## TiHfSSe<sub>3</sub> (Pm, No. 6)
rev-vdW-DF2 results
N(E) within ~0.2 eV of E<sub>F</sub>: 0.182 states/eV per atom

## Sr2VPtO6 (Fm-3m)
r2SCAN meta-GGA results
E<sub>form</sub>: -2.35 eV per atom

## SnY<sub>3</sub>Mg<sub>2</sub> (P-3m1, No. 164), (0001) biaxial strain, ε = -1.2%
DFT (PBEsol) results
N(E) within ~0.2 eV of E<sub>F</sub>: 0.742 states/eV per atom
E<sub>strain</sub>: 3.334 meV per atom
⟨σ<sub>∥</sub>⟩ (tension positive): -1.759 GPa

## InCdKCl<sub>6</sub> (P312, No. 149), with the lattice vectors of RbCdInCl<sub>6</sub>
DFT (PBEsol) results
Voigt–Reuss–Hill shear modulus: 5.76 GPa
Hill Young's modulus E<sub>H</sub>: 14.97 GPa
elastic modulus C<sub>11</sub>: 30.96 GPa
elastic modulus C<sub>12</sub>: 14.88 GPa
elastic modulus C<sub>13</sub>: 6.63 GPa

## In2Al3NP4 (R3m)
GW (G₀W₀@HSE06) results
theoretical energy band gap: 0.73 eV

## C<sub>17</sub>H<sub>10</sub>FN<sub>3</sub>O<sub>2</sub> (P-1, No. 2), at a pressure of 3 GPa
rVV10 results
lattice parameter along the a axis: 5.388 angstrom
length of lattice vector b: 6.877 angstrom
lattice constant c: 15.36 angstrom
crystallographic density D<sub>x</sub>: 1.818 g/cc
average nearest-neighbor distance: 1.188 angstrom
shortest F nearest-neighbour distance: 1.378 angstrom
expt.: C17H10FN3O2 (P-1): a = 5.803, b = 7.565, c = 15.752 Å (single crystal, 293 K, single-crystal X-ray diffraction, on the paper's own axes)

## Ni<sub>2</sub>S<sub>2</sub>ClI (Pmm2, No. 25)
vdW-DF-C09 results
average volume per atom: 20.0 A^3/atom

## CuP<sub>2</sub>MoSe<sub>6</sub> (C2, No. 5)
r2SCAN+rVV10 results
magnetization M: 0.30 μB/atom